DFT results

Task: estimate the MACE-MPA-0 (machine-learned potential) result for hexagonal PtAg (P63/mmc, #194).
Answer: enthalpy of formation 0.0 eV atom⁻¹

Task: estimate the PBEsol result for rhombohedral RuCo3Si4 (R3, #146) (+3% shear strain between [0001] and [1-100]).
Answer: magnetic moment 0.1 μB/atom

Q: What does MACE-MPA-0 (machine-learned potential) give for cubic Ag2AuSn (Fm-3m, #225)?
A: The stiffness matrix element C11 is 59.28 GPa, the stiffness matrix element C12 is 79.69 GPa and the stiffness matrix element C44 is 26.97 GPa.

Q: What does rev-vdW-DF2 give for CdSnI4 (C2/m)?
A: The calculated density is 5.316 g/cm³, the average nearest-neighbor distance is 3.058 Å, the lattice parameter along the a axis is 14.09 Å, the b is 4.353 Å, the lattice parameter c is 7.651 Å and the β (conventional cell) is 100.5 degrees.

Experiment gives BN (P63/mmc) a volume of 9.04 Å³/atom (diffraction).
Q: What does rev-vdW-DF2 give for h-BN (P63/mmc)?
A: The volume is 9 Å^3/atom.

Task: estimate the PBE result for hexagonal Zr2N2S (P63/mmc, #194) (+3% uniaxial strain along [1-100]).
Answer: average ε∞ 9.548 and static refractive index n(0) averaged over directions 3.090

Q: What does rSCAN give for an isolated sheet of LuTaS2Se2 (+1% biaxial strain in its plane) (remark: doubtful)?
A: The electron affinity χ is 5.9 eV.

Q: What does PBEsol+D3(BJ) give for orthorhombic GeSiO4 (Cmmm, #65)?
A: The theoretical minimum direct energy gap is 2.865 eV.